Calculated properties

Task: estimate the DFT-r2SCAN result for OsRe3Sc2 (P63/mmc, hexagonal).
Answer: formation enthalpy -0.4 eV per atom

Task: estimate the DFT-r2SCAN result for KLaC2O6 (I-42d, tetragonal).
Answer: formation enthalpy -2.2 eV per atom

Task: estimate the DFT-PBEsol result for MnTcSi2 (P21, monoclinic).
Answer: formation enthalpy -0.5 eV per atom

Task: estimate the r2SCAN+rVV10 result for chiolite (Al3Na5F14).
Answer: formation enthalpy -3.6 eV per atom
When Al3Na5F14 (P4/mnc) is measured, the formation enthalpy is -7580 kJ/mol (298 K, thermochemical tables).

Task: estimate the DFT-PBE result for potassium hexafluoroarsenate (P63mc, hexagonal).
Answer: formation enthalpy -2.4 eV per atom

Q: What does DFT-r2SCAN give for LaPtGaSi2 (I4mm)?
A: The formation enthalpy is -0.9 eV per atom.

Task: estimate the r2SCAN+U result for Pt3CoO4 (C2/c, monoclinic).
Answer: formation enthalpy -0.6 eV per atom

Task: estimate the DFT-r2SCAN result for SrSeO4 (P21/c).
Answer: formation enthalpy -1.9 eV per atom
Experiment gives it a formation enthalpy of -1156 kJ/mol, or -1.997 eV/atom (monoclinic).

Task: estimate the DFT-r2SCAN result for Cr5Fe3O12 (R3, rhombohedral).
Answer: formation enthalpy -2.1 eV per atom

Task: estimate the DFT-r2SCAN result for CuLiO2 (P63mc, hexagonal).
Answer: formation enthalpy -1.2 eV per atom

Task: estimate the HSE06+D3 result for CrSc2FeN4 (C2, monoclinic).
Answer: formation enthalpy -1.4 eV per atom

Q: What does DFT-r2SCAN give for Y4Cu3AuO12 (Pm)?
A: The formation enthalpy is -2.2 eV per atom.

Q: What does DFT-r2SCAN give for Sn3CdNi3Nb2 (Imm2, orthorhombic)?
A: The formation enthalpy is -0.3 eV per atom.

Task: estimate the DFT-r2SCAN result for NiMoSi (Imma, orthorhombic).
Answer: formation enthalpy -0.5 eV per atom

Task: estimate the DFT-r2SCAN result for Li3NbO4 (Pmn21).
Answer: formation enthalpy -2.6 eV per atom

Task: estimate the DFT-r2SCAN result for LaNi2Sn2 (I4/mmm).
Answer: formation enthalpy -0.5 eV per atom

Q: What does DFT-PBE give for Cs2Si2S5 (I-42m, tetragonal)?
A: The formation enthalpy is -1.0 eV per atom.

Q: What does DFT-PBE give for UPS (P4/nmm)?
A: The formation enthalpy is -1.2 eV per atom.

Q: What does r2SCAN+rVV10 give for Tl2CdZrSe4 (I-42m)?
A: The formation enthalpy is -0.9 eV per atom.

Task: estimate the DFT-r2SCAN result for AuCs2As (Cmcm, orthorhombic).
Answer: formation enthalpy -0.6 eV per atom

Q: What does r2SCAN+rVV10 give for PbBeO4H4 (C2, monoclinic)?
A: The formation enthalpy is -1.5 eV per atom.

Task: estimate the DFT-PBE result for TaTl2LiS4 (I-4, tetragonal).
Answer: formation enthalpy -0.8 eV per atom

Q: What does DFT-PBE give for NbLiCs2S4 (P-1, triclinic)?
A: The formation enthalpy is -1.3 eV per atom.

Q: What does r2SCAN+U+rVV10 give for NiTlCl3 (P63/mmc, hexagonal)?
A: The formation enthalpy is -1.1 eV per atom.